{"compound": "Pb3Sb2Te6", "space_group": "R-3m, no. 166", "method": "r2SCAN+rVV10", "atomic volume [Å^3/atom]": 34}
{"compound": "SrGa2Ge2O8", "space_group": "P21/c", "method": "r2SCAN", "atomic volume [Å^3/atom]": 15, "measured": "volume = 14.67 Å³/atom (diffraction)"}
{"compound": "HfSnO3", "space_group": "R-3, no. 148", "method": "HSE06", "atomic volume [Å^3/atom]": 19}
{"compound": "SrPd9Sn2P3", "space_group": "P63/mmc, no. 194", "method": "r2SCAN", "atomic volume [Å^3/atom]": 18}
{"compound": "LiAlSe2", "space_group": "P3m1, no. 156", "method": "PBE", "atomic volume [Å^3/atom]": 25}
{"compound": "LiSrBi2Br", "space_group": "P4/nmm, no. 129", "method": "r2SCAN+rVV10", "atomic volume [Å^3/atom]": 29}
{"compound": "Ra(ClO2)2", "space_group": "C2/m", "method": "r2SCAN", "atomic volume [Å^3/atom]": 19}
{"compound": "TlSnClF2", "space_group": "Amm2, no. 38", "method": "rev-vdW-DF2", "atomic volume [Å^3/atom]": 25}
{"compound": "HgAsO3", "space_group": "P-31m, no. 162", "method": "HSE06+D3", "atomic volume [Å^3/atom]": 15}
{"compound": "Na2LiCu3N2", "space_group": "C2/m, no. 12", "method": "r2SCAN", "atomic volume [Å^3/atom]": 15}
{"compound": "Sn3SeS2", "space_group": "P21/c, no. 14", "method": "r2SCAN", "atomic volume [Å^3/atom]": 27}
{"compound": "BaTa2O3(AsO4)2", "space_group": "R-3m, no. 166", "method": "r2SCAN", "atomic volume [Å^3/atom]": 16}